Computed values

Compound & Space group & System & Functional & Remark & Result & experimental value \\
\hline
ε-InSe & No. 187 & under +3.38% shear between [1-100] and [0001] & vdW-DF2 & - & lowest optical phonon frequency at Γ (imaginary shown as negative) 13.70 cm⁻¹ & - \\
GaInSe2 & No. 156 & - & HSE06+D3 & - & lowest optical phonon frequency at Γ (imaginary shown as negative) 12.57 cm⁻¹ & - \\
CuPt4 & No. 87 & -0.8% equibiaxial strain in (001) & HSE06 & - & lowest optical phonon frequency at Γ (imaginary shown as negative) 104.9 cm⁻¹ & - \\
CaY3Pt4Zn2 & C2 & - & PBEsol & - & lowest optical phonon frequency at Γ (imaginary shown as negative) 75.37 cm⁻¹ & - \\
Al3GaN5Y & No. 44 & - & r2SCAN & - & lowest optical phonon frequency at Γ (imaginary shown as negative) 89.83 cm⁻¹; ⟨ε∞⟩ 5.167; mean long-wavelength refractive index 2.273 & - \\
ZnTe & P6422 & +0.75% uniaxial strain along [0001] & r2SCAN & - & lowest optical phonon frequency at Γ (imaginary shown as negative) 51.94 cm⁻¹ & - \\
Ba2SrIn2O6 & C2/m & - & r2SCAN & - & lowest optical phonon frequency at Γ (imaginary shown as negative) -90.91 cm⁻¹ & - \\
AlGaSe5 & No. 82 & - & r2SCAN & - & lowest optical phonon frequency at Γ (imaginary shown as negative) 90.80 cm⁻¹; ⟨ε∞⟩ 8.649; mean long-wavelength refractive index 2.941; birefringence Δn (ne − no) -0.647 & - \\
Cu3In2 & No. 164 & - & MACE-MPA-0 (machine-learned potential) & - & lowest optical phonon frequency at Γ (imaginary shown as negative) 74.49 cm⁻¹ & - \\
MgS3Zn2 & No. 156 & under 0.5 GPa & PBEsol & - & lowest optical phonon frequency at Γ (imaginary shown as negative) 56.61 cm⁻¹; average κL at room temperature 16.91 W/(m·K); phonon thermal conductivity perpendicular to the c-axis at room temperature 18.66 W/(m·K); κph ∥ c at room temperature 13.40 W/(m·K); directionally averaged lattice thermal conductivity at room temperature without isotope scattering 17.67 W/(m·K) & - \\
CoZn3 & No. 139 & in the unit cell of CoPt3 & HSE06 & - & lowest optical phonon frequency at Γ (imaginary shown as negative) 118.1 cm⁻¹ & - \\
Ga3Al4P6Sb & R3m & - & PBEsol & - & lowest optical phonon frequency at Γ (imaginary shown as negative) 34.90 cm⁻¹; average κL at room temperature 23.20 W/(m·K); phonon thermal conductivity perpendicular to the c-axis at room temperature 29.59 W/(m·K); κph ∥ c at room temperature 10.42 W/(m·K); directionally averaged lattice thermal conductivity at room temperature without isotope scattering 23.64 W/(m·K) & - \\
SSe2Sn4Te & No. 10 & - & r2SCAN & - & lowest optical phonon frequency at Γ (imaginary shown as negative) -91.26 cm⁻¹ & - \\
AgZnIn & F-43m & - & PET-OMAD-S (machine-learned potential) & - & lowest optical phonon frequency at Γ (imaginary shown as negative) 108.2 cm⁻¹ & - \\
GeMnRhTi & No. 216 & - & PBEsol & - & lowest optical phonon frequency at Γ (imaginary shown as negative) 215.5 cm⁻¹ & - \\
Cl4InNa & No. 82 & - & LDA & - & lowest optical phonon frequency at Γ (imaginary shown as negative) -29.79 cm⁻¹ & - \\
Cr2AlB & P63/mmc & - & PBEsol & - & lowest optical phonon frequency at Γ (imaginary shown as negative) 114.6 cm⁻¹ & - \\
InAl7N5AsP2 & Pm & +1% uniaxial strain along [010] & r2SCAN & - & lowest optical phonon frequency at Γ (imaginary shown as negative) 80.53 cm⁻¹ & - \\
CdIn2MgPt2 & No. 115 & +2% equibiaxial strain in (001) & PBEsol & - & lowest optical phonon frequency at Γ (imaginary shown as negative) 69.29 cm⁻¹ & - \\
LiSnAs & R-3m & - & SevenNet-0 (machine-learned potential) & - & lowest optical phonon frequency at Γ (imaginary shown as negative) 31.97 cm⁻¹ & - \\
NiO6SrTe & No. 149 & - & PBEsol & - & lowest optical phonon frequency at Γ (imaginary shown as negative) 123.8 cm⁻¹ & - \\
LuO4Ta & No. 63 & in the unit cell of LuVO4 & r2SCAN & - & lowest optical phonon frequency at Γ (imaginary shown as negative) 59.06 cm⁻¹; ⟨ε∞⟩ 3.581; mean long-wavelength refractive index 1.892 & unstrained LuO4Ta (M'-type fergusonite, P2/a, P2/c): electronic permittivity = 4.18 (ceramic, 300 K, infrared reflectivity fit) \\
Ge3Ti & No. 139 & - & PET-OMAD-S (machine-learned potential) & - & lowest optical phonon frequency at Γ (imaginary shown as negative) 47.65 cm⁻¹ & - \\
layered hexagonal MgMoN2 & - & +1.6% equibiaxial strain in (11-20) & r2SCAN & - & lowest optical phonon frequency at Γ (imaginary shown as negative) 114.3 cm⁻¹; average κL at room temperature 44.10 W/(m·K); phonon thermal conductivity perpendicular to the c-axis at room temperature 54.39 W/(m·K); κph ∥ c at room temperature 23.52 W/(m·K); directionally averaged lattice thermal conductivity at room temperature without isotope scattering 51.97 W/(m·K) & - \\
BaCa2O2SrTe2 & No. 156 & (0001) in-plane biaxial strain of +3.6%, no out-of-plane cell relaxation & PBEsol & - & lowest optical phonon frequency at Γ (imaginary shown as negative) 35.66 cm⁻¹; ⟨ε∞⟩ 4.649; mean long-wavelength refractive index 2.156; birefringence Δn (ne − no) -0.031 & - \\
Cd2S2TeZn & No. 156 & - & r2SCAN & - & lowest optical phonon frequency at Γ (imaginary shown as negative) 31.71 cm⁻¹ & - \\
MgSO4 & Cmcm & - & PBEsol & - & lowest optical phonon frequency at Γ (imaginary shown as negative) 99.09 cm⁻¹ & - \\
Al6P2AsSb3 & P3m1 & -3% biaxial strain in the (11-20) plane & PET-OMAD-S (machine-learned potential) & - & lowest optical phonon frequency at Γ (imaginary shown as negative) 31.36 cm⁻¹ & - \\
InNSc2Y & No. 123 & +1.5% strain along [110], no Poisson relaxation & r2SCAN & - & lowest optical phonon frequency at Γ (imaginary shown as negative) 110.6 cm⁻¹ & - \\
CsI2 & C2/m & - & r2SCAN & - & lowest optical phonon frequency at Γ (imaginary shown as negative) 14.28 cm⁻¹ & - \\
In3Li & No. 139 & - & HISS & - & lowest optical phonon frequency at Γ (imaginary shown as negative) 62.78 cm⁻¹ & - \\
AgCoInPd & No. 47 & - & PBEsol & doubtful: it relaxed to a cell whose proportions differ from the given one's by over 8% & lowest optical phonon frequency at Γ (imaginary shown as negative) 81.56 cm⁻¹ & - \\